Task: estimate the vdW-DF2 result for MoB-type tungsten monoboride.
Answer: lattice constant a 3.186 Å and lattice constant c 17.268 Å
Experiment gives it a = 3.116, c = 16.91 Å.

Task: estimate the PET-OMat (a learned potential that was trained on PBE), at its own relaxed structure and not DFT's result for D022 VNi₃.
Answer: formation energy -0.24 eV/atom

Task: estimate the r²SCAN with spin-orbit coupling, by independent particles and with the shift to HSE06's gap, at long wavelengths result for fluorite CdF2 (Fm-3m) (on the r2SCAN structure).
Answer: refractive index 1.59 and birefringence 0.000
As measured, it has a refractive index of 1.56 (at 589 nm, 298 K).

Q: What does rev-vdW-DF2 give for monoclinic K₃SmAs₂S₈ (C2/c) (remark: 4f levels left out)?
A: The calculated band gap is 1.49 eV.
In experiments on it, the band gap is 2.2 eV (UV/vis/NIR spectroscopy).